Simulation summary

## CaRh₂Sn₂ [P4/nmm, #129]
DFT-r2SCAN results
bulk modulus: 106 GPa

## LuYO₃ [P6₃/mmc, #194]
DFT-r2SCAN results
bulk modulus: 152 GPa

## VFeH [Pmma, #51]
DFT-r2SCAN results
bulk modulus: 162 GPa

## Ti₂NbSi [P4₂/n, #86]
DFT-r2SCAN results
bulk modulus: 156 GPa

## Ba2La(CO3)3F [P21/m]
DFT-r2SCAN results
bulk modulus: 71 GPa

## NbGaSi [Fdd2, #43]
DFT-r2SCAN results
bulk modulus: 159 GPa

## Te2O3F2 [P-1]
r2SCAN+D4 results
bulk modulus: 30 GPa

## Gd12Ta3SbO28 [C2/m]
DFT-r2SCAN results
bulk modulus: 139 GPa

## Ta₂Te [P4/nmm, #129]
DFT-r2SCAN results
bulk modulus: 54 GPa

## CaPb₃Se₄ [Cmmm, #65]
r2SCAN+rVV10 results
bulk modulus: 54 GPa

## Ta₄BS₅ [C2/m, #12]
r2SCAN+rVV10 results
bulk modulus: 100 GPa

## KCa(CO₃)F (potassium calcium carbonate fluoride) [P-6m2, #187]
r2SCAN+rVV10 results
bulk modulus: 63 GPa

## beta1-K₂ThF₆
r2SCAN+rVV10 results
bulk modulus: 54 GPa

## Sr₂PtAs₂ [Cmc2₁, #36]
DFT-r2SCAN results
bulk modulus: 61 GPa

## Ir3Ge7-type molybdenum antimonide
DFT-r2SCAN results
bulk modulus: 116 GPa
experimental value: bulk modulus 117 GPa (300 K, resonant ultrasound spectroscopy)

## CuAu₆Al₂ [Fmmm, #69]
r2SCAN+rVV10 results
bulk modulus: 155 GPa